## GaAlNP in Pmc21
PET-OMAD-S (machine-learned potential) results
bulk modulus K: 120 GPa

## TiHfCN in I-4m2, No. 119, point defect Vac_N⁰ (next to 4 Hf and 2 Ti), 32-atom cell, chemical potentials of the pure elements
PBEsol results
formation energy E_f: 3.71 eV

## Si3Ge2Sn in P3m1, No. 156, point defect Ga_Si (next to 1 Ge and 3 Si), on 1 of 12 sublattice sites
PBEsol results
lattice parameter a: 4.030 Å
unit cell dimension c: 9.946 Å
avg. dopant–NN distance (4 neighbors): 2.442 Å
volumetric strain based on volume per atom: 0.338 %

## W3MoS6Se2 in Cm, No. 8, two-dimensional structure, 1L nanosheet
PBE+D3(BJ) results
hole effective mass (harmonic mean over directions): 0.485 m0

## ordered Cd0.5Hg0.5Te in R3m, No. 160, point defect Ga_Hg, on 1 of 7 sublattice sites
PBEsol results
theoretical occupied-unoccupied gap: 0.000 eV

## α-TiCl3, two-dimensional structure, 2-layer
optB88-vdW results
total magnetic moment per atom: 0.25 μB per atom

## LiNbO3-type LiTaO3
PBEsol results
remark: doubtful: it includes the strain energy of another functional's geometry
E_f: -2.73 eV/atom
measured: formation enthalpy = -1419.2 kJ/mol (hexagonal, 298 K)

## 3R-MoS2, two-dimensional structure, 4-layer
PBE+D3(BJ) results
remark: doubtful
ionization potential (IP): 5.07 eV
measured: MoS2 (2H monolayer, P63/mmc): ionisation energy = 6.02 eV (monolayer, UPS)

## Ga5AlP4As2 in P3m1, No. 156, point defect Vac_Ga⁰ (site 2 of 5), calculated in a cell of 36 atoms
PBEsol+D3(BJ) results
remark: doubtful
M_tot per cell: 0.027 μ_B
largest on-site spin moment: 0.005 μ_B

## Sn3SeTe2 in C2/m, No. 12, (0 1 0) slab, slab thickness = 13.1 Å
PBEsol results
ionization potential (IP): 4.42 eV

## Ga2In6SbAs7 in Amm2
PBEsol results
mass per unit volume: 5.555 g/cm³
⟨dNN⟩: 2.560 Å
lattice parameter a: 8.529 Å
b lattice parameter: 8.545 Å
unit cell dimension c: 12.10 Å
mean interatomic distance between arsenic and its 4 nearest neighbouring atoms: 2.605 Å

## TlPF6 in R-3m, Cd substituting for Tl, under -1% of biaxial strain in the (0001) plane (on the ordered crystal's own axes), 1 in 4
HSE06@PBE results
remark: doubtful
theoretical largest energy gap near the Fermi level: 2.502 eV

## LaTi3Si4 in Pm, No. 6
MS2 results
remark: doubtful: it includes the strain energy of another functional's geometry
E_f: -0.45 eV/atom

## TiMoSi2 in P2_1/m, No. 11, (0 1 0) slab, slab thickness = 9.9 Å
PBEsol results
⟨dNN⟩: 2.453 Å
height difference between the highest and lowest nuclei in the film: 8.096 Å
min. internuclear distance: 2.384 Å

## Sr2NCl in R-3m, O substituting for N, 1 in 7
MACE-MPA-0 (machine-learned potential) results
substitution energy: -3.28 eV

## BaAsBr in Cc, No. 9, (0 1 0) slab, slab thickness = 9.8 Å
TPSS results
remark: doubtful: it includes the strain energy of another functional's geometry
surface energy γ: -0.24 J m⁻²

## ordered Hf0.75Zr0.25O2 in Pmm2, No. 25, point defect Vac_Hf⁰ (site 1 of 2), calculated in a cell of 24 atoms
PBEsol results
largest on-site spin moment: 0.588 μ_B

## ordered Sn0.375Ge0.625 in R3, No. 146
optB86b-vdW results
remark: doubtful: it includes the strain energy of another functional's geometry
E_f: 0.14 eV/atom

## Cd2SiGeAs4 in I-4
r²SCAN results
Voigt–Reuss–Hill shear modulus: 32.76 GPa
E_VRH: 84.07 GPa
maximum zone-centre vibrational frequency of the computational cell: 375.5 cm^-1
alloy formation enthalpy from the I-42d parent compounds CdSiAs2 and CdGeAs2: -0.071 meV per atom
Poisson's ratio (Voigt–Reuss–Hill average): 0.283
polycrystalline P-wave velocity: 4.531 km/s

## CuS in Cmcm, No. 63
PBE results
electronic density of states near the Fermi level (within about 0.4 eV): 0.304 states/eV per atom

## B4N3P in R-3m, sheet, 3 layers
r²SCAN+D3(BJ) results
remark: doubtful
ionization potential (IP): 5.95 eV

## TaWMo2P4 in Pmm2, No. 25, point defect B_P (next to 2 Mo and 4 Ta), B doping level: 12.5%
r²SCAN results
lattice parameter a: 3.191 Å
b lattice parameter: 3.226 Å
unit cell dimension c: 11.19 Å
avg. dopant–NN distance (6 neighbors): 2.419 Å
volumetric strain based on volume per atom: -2.641 %

## AlZr in P-6m2, No. 187, point defect W_Zr, on 1 of 18 sublattice sites
optB88-vdW results
remark: doubtful: it includes the strain energy of another functional's geometry
substitution energy: 0.70 eV

## LiAgCl2 in R-3m, No. 166, (11-20) slab, slab thickness = 7.4 Å
PBE0@PBE results
ionization potential (IP): 7.44 eV

## ordered PtS0.5Se1.5 in P3m1, No. 156, point defect Se_S⁰, 24-atom cell, chemical potentials of the pure elements
optB88-vdW results
remark: doubtful: it includes the strain energy of another functional's geometry
formation energy E_f: 0.51 eV

## O1-NiO2, point defect Vac_O⁰, 27-atom simulation cell, -0.5% equibiaxial strain parallel to (0001)
PBE+D3(BJ) results
theoretical largest energy gap near the Fermi level: 0.546 eV
theoretical occupied-unoccupied gap: 0.546 eV

## orthorhombic PtSi in Pnma, (001) surface, 15.0 Å film
PBEsol results
remark: doubtful: it includes the strain energy of another functional's geometry
surface energy γ: 1.75 J m⁻²

## VSeTe in P-3m1, No. 164, two-dimensional structure, 4-layer
LDA results
work function Φ: 5.15 eV

## hexagonal GaTe, two-dimensional structure, 1L nanosheet
LDA results
ionization potential (IP): 5.47 eV
measured: GaTe (C2/m): ionisation energy = 4.95 eV

## SnSi5 in Imm2, (010) surface, 17.8 Å film, hydrogen-capped
r²SCAN results
nucleus-to-nucleus film thickness excluding hydrogen atoms: 16.10 Å
minimum interatomic distance excluding H atoms: 2.344 Å

## CuPt-ordered InP0.5As0.5 in R3m, No. 160, (11-20) slab, slab thickness = 6.3 Å
PBE results
ionization potential (IP): 4.97 eV

## PbBr2 in Cmce, No. 64, two-dimensional structure, 1L nanosheet
r²SCAN results
theoretical band gap: 3.28 eV
measured: bulk PbBr2 (Pnma): band gap = 4.1 eV (8 K, two-photon excitation spectroscopy)